Sr2TiSnO6 (I4/m), neutral Sr vacancy, 30-atom cell, from the pure elements by MACE-MPA-0 (machine-learned potential) => defect formation enthalpy ΔH_f 8.36 eV
cubic ordered AgBr0.75Cl0.25 (Pm-3m, #221), zinc substituting for silver (next to 4 Br and 2 Cl), substitution level 1/16 by SevenNet-l3i5 (machine-learned potential) => energy of substitution -0.65 eV
rhombohedral Si2CGe (R3m, #160) by SCAN => electronic DOS in a window of about ±0.2 eV centered on the Fermi energy 0.222 states/eV per atom, ⟨v_F⟩ 8.353 10⁵ m/s
tetragonal iridium(IV) oxide (P4_2/mnm, #136), (0 0 1)-oriented surface, 4.7 Å thin film by PBE => E_vac − E_F 4.70 eV
alpha-cristobalite-like carbon dioxide, (1 0 0)-oriented surface, 4.1 Å thin film by PBE => ionisation energy 8.06 eV
W2MoTe3Se3, freestanding sheet by PBEsol => ⟨d_NN⟩ 2.582 Å, out-of-plane distance between the outermost atoms 3.715 Å, unit-cell parameter a 3.377 Å, b-axis length 17.52 Å, average distance d_avg from Te to the 3 nearest atoms 2.697 Å
monoclinic B4N3P (Cm, #8), silicon substituting for nitrogen (site 2 of 3), substitution level 1/15 by PBE (remark: doubtful: it includes the strain energy of another functional's geometry) => energy of substitution 6.54 eV
trigonal Ge5Si (P-3m1, #164), indium substituting for germanium (site 3 of 5), 10% In doping by r²SCAN (remark: doubtful) => total magnetic moment per cell 0.379 Bohr magnetons, maximum site-projected spin moment 0.142 Bohr magnetons
NbVCO (R3m), (11-20) surface, 7.6 Å film by PBEsol => electronic DOS in a window of about ±0.2 eV centered on the Fermi energy 0.688 states/eV per atom
monoclinic ordered In0.5Ga0.5Al2BP4 (Pm, #6) by PBE => average distance d_avg from Ga to the 4 nearest atoms 2.336 Å, average distance d_avg from In to the 4 nearest atoms 2.532 Å
monoclinic ordered Sn0.5Ge0.5S0.5Se0.5 (Pm, #6), freestanding sheet, 2L by rVV10 => computed minimum direct band gap 1.090 eV
trigonal Ga2NP (P3m1, #156) by LDA => electronic DOS in a window of about ±0.4 eV centered on the Fermi energy 0.075 states/eV per atom
tetragonal ordered Hg0.75Zn0.25Te (P-4m2, #115), copper substituting for mercury (site 2 of 2), 16.7% Cu doping by LDA => unit-cell parameter a 4.360 Å, lattice constant c 12.62 Å, mean dopant-site bond length (CN = 4) 2.501 Å, ΔV/V (per-atom volumes) -4.843 %
Hf3TiO8 (P-43m), Si substituting for Ti, 1 in 4 by PBE => unit-cell parameter a 5.064 Å, mean dopant-site bond length (CN = 4) 1.685 Å, ΔV/V (per-atom volumes) -0.609 %
ordered In0.5Ga0.5Se0.375S0.125Te0.5, freestanding sheet by LDA (remark: doubtful: it includes the strain energy of another functional's geometry) => ΔE_f -0.37 eV per atom
hexagonal PaPt3 (P6_3/mmc, #194), zirconium substituting for protactinium, substitution level 1/6 by optB88-vdW => electronic DOS in a window of about ±0.4 eV centered on the Fermi energy 0.532 states/eV per atom
MnFeSe2 (P-4m2), sheet, 4 layers by rev-vdW-DF2 => ⟨d_NN⟩ 2.363 Å, out-of-plane distance between the outermost atoms 20.38 Å, average interlayer distance d 5.756 Å
rhombohedral dibismuth tritelluride by PET-OMat-S+D3(BJ) (machine-learned potential) => ΔE_f -0.22 eV per atom; vs measured: formation enthalpy = -77.4 kJ/mol (298 K)
Pt2SiGe (Pmc21), (010) surface, 12.2 Å film by rev-vdW-DF2 (remark: doubtful: it includes the strain energy of another functional's geometry) => γ_surf 1.91 J/m²
rhombohedral ordered PbS0.5Se0.5 (R-3m, #166), neutral vacant lead site, 28 atoms per supercell by PBEsol => computed widest DOS gap near the Fermi level E_F 0.453 eV, computed E_LUMO − E_HOMO 0.000 eV; vs measured: undoped PbS0.5Se0.5 (alloy, Fm-3m): band gap = 0.33 eV (300 K)
4H-Ag (P63/mmc), (0001) surface, 4.8 Å film by SCC-DFTB (tight binding) => electronic DOS in a window of about ±0.2 eV centered on the Fermi energy 0.341 states/eV per atom
monoclinic ordered PbSn0.5Ge0.5S2 (Pm, #6) by rev-vdW-DF2 => ΔE_f -0.55 eV per atom
rhombohedral Mg2Sn2As3 (R3m, #160), (11-20)-oriented surface, 6.1 Å thin film by PBEsol => electronic DOS in a window of about ±0.2 eV centered on the Fermi energy 0.260 states/eV per atom
tetragonal RuNiAl2 (P4/mmm, #123), (1 1 0)-oriented surface, 6.3 Å thin film by r²SCAN => electronic DOS in a window of about ±0.2 eV centered on the Fermi energy 0.426 states/eV per atom